First-principles data

With r²SCAN, we obtain for Rh8Li3ZnGe4 (I4/mmm) a lowest q = 0 optical phonon frequency ν_opt (minus sign if imaginary) of 102.7 cm⁻¹.

Calculations on monoclinic Ag2HgSiSe2Te2 (#8) (Cm ordering, 58% unlike pairs) with DFT-LDA yield a theoretical band gap of 0.00 eV.

With PBEsol+SOC, we obtain for Fe2Pd6CuAg (Cm) a net magnetic moment μ of 0.74 Bohr magnetons per atom.

Experimentally, ZnSe (F-43m) has a band gap of 2.58 eV (298 K, direct). Calculations on rhombohedral zinc(II) selenide (#160) with M05 yield a theoretical band gap of 3.34 eV.

Calculations on rhombohedral Hf2GaC (#160) with r²SCAN (remark: doubtful: the average over energy may be far from the value at the Fermi level itself, and can even change the other way) yield an average DOS within approximately ±0.2 eV of the Fermi level of 0.240 states/eV per atom.

With SevenNet-l3i5 (machine-learned potential), we obtain for tetragonal Ca2Ir4InSi3 (#115) an elastic stiffness coefficient c44 of 19.14 GPa, a polycrystalline Poisson's ratio ν (Hill average) of 0.406, a longitudinal sound velocity v_l (polycrystalline) of 4.333 km s⁻¹, a speed of sound (shear waves, polycrystal) of 1.721 km s⁻¹ and an elastic Debye temperature θ_D of 220.8 K.

Calculations on monoclinic AlGaO3 (#15) (biaxially strained by -0.8% in the (001) plane) with GGA-PBEsol yield an electron band mass of 0.33 mₑ.

Calculations on orthorhombic TaMnIr2 (#47) (under 4 GPa pressure) with PET-OMat-S (machine-learned potential) (remark: not the ground state) yield a volume per atom of 14.5 Å3/atom.

With GGA-PBEsol, we obtain for monoclinic AuSb (#11) an average DOS within approximately ±0.2 eV of the Fermi level of 0.415 states/eV per atom and a ⟨v_F⟩ of 10.56 10⁵ m/s.

In the lab, unstrained Bi2GeO5 (Cmc21) shows a volume of 14.46 Å³/atom (diffraction). Calculations on orthorhombic Bi2GeO5 (#36) (-3.6% [010] uniaxial strain) with GGA-PBEsol yield a volume per atom of 14.2 Å3/atom.

With HSE, we obtain for Sn2CdBr6 (P-31m) (remark: doubtful: it includes the strain energy of another functional's geometry) a ΔE_f of -0.89 eV per atom.

With r²SCAN, we obtain for trigonal AuAgIn2 (#156) (under 1 GPa pressure) (remark: doubtful: the cell's symmetry or starting geometry may have kept it from a lower structure) a cell parameter a of 3.176 Å, a c lattice constant of 9.585 Å, a calculated density of 10.60 g/cm³, an average nearest-neighbor distance of 2.895 Å, a distance from indium to the closest atom in its first coordination shell of 2.911 Å and a longest In–neighbour distance in the first coordination sphere of 3.346 Å.